Simulation summary

| Crystal | Symmetry | System | Theory | Mean atomic volume [Å³/atom] | lab value |
|---|---|---|---|---|---|
| CdMg3STe3 | R3m | - | MS0 | 31.1 | - |
| VCu | P4/mmm | - | DFT-HSE06 | 12.4 | - |
| NiPtH6 | R-3 | - | DFT-PBEsol | 7.0 | - |
| β-niobium hemicarbide | P-31m | - | r2SCAN+SOC | 14.0 | - |
| Cu2GaBTe2Se2 | C2 | - | DFT-r2SCAN | 21.9 | - |
| TiNbSe4 | P2/m | +2% equibiaxial strain in (001) | vdW-DF3-opt2 | 22.1 | - |
| ScPO4 | P21/c | - | DFT-r2SCAN | 9.2 | ScPO4 (I41/amd): volume = 10.43 Å³/atom (diffraction) |
| Zn5S2SeTe2 | Cm | - | PET-OMat-S (machine-learned potential) | 24.4 | - |
| Pt3Cd | Pm-3m | - | DFT-r2SCAN | 16.1 | - |
| Ta3W4Nb | Pmm2 | - | DFT-PBEsol | 16.9 | - |
| orthorhombic nickel monogermanide | Pnma | -0.8% equibiaxial strain in (010) | MACE-MPA-0 (machine-learned potential) | 13.7 | unstrained NiGe (Pnma): volume = 13.40 Å³/atom (diffraction) |
| MgCd2Hg2Se5 | Imm2 | - | DFT-r2SCAN | 28.6 | - |
| MgGeSe2 | R-3m | - | optB88-vdW | 22.7 | - |
| KMg2Cd2As3 | R-3m | - | DFT (LDA) | 24.1 | - |
| HfTh2O3I6 | Cm | - | HSE06+D3(BJ) | 25.8 | - |
| HfZrSn2Te8 | I-4m2 | - | DFT-HSE06 | 34.7 | - |
| NaBaAgSnTe2S2 | C2 | - | PET-OMAD-S (machine-learned potential) | 28.5 | - |
| AuAg | R-3m | - | EAM (force field) | 16.8 | - |
| SnGe2Si5 | Pmm2 | - | DFT-r2SCAN | 22.4 | - |
| stannous sulfide | P3m1 | +1.5% equibiaxial strain in (0001) | DFT (LDA) | 25.1 | unstrained SnS (Pnma): volume = 24.31 Å³/atom (diffraction) |
| Pt3S2Se2Te2 | P3m1 | - | rev-vdW-DF2 | 21.8 | - |
| Fr2Li2ZnCuPo4 | C222 | - | DFT-r2SCAN | 34.0 | - |
| KAgN2S6 | R3m | - | PET-OMat-S (machine-learned potential) | 23.0 | - |
| ReB2-type ruthenium diboride | - | - | PET-OMAD-S (machine-learned potential) | 8.8 | RuB2 (Pmmn): volume = 8.97 Å³/atom (diffraction) |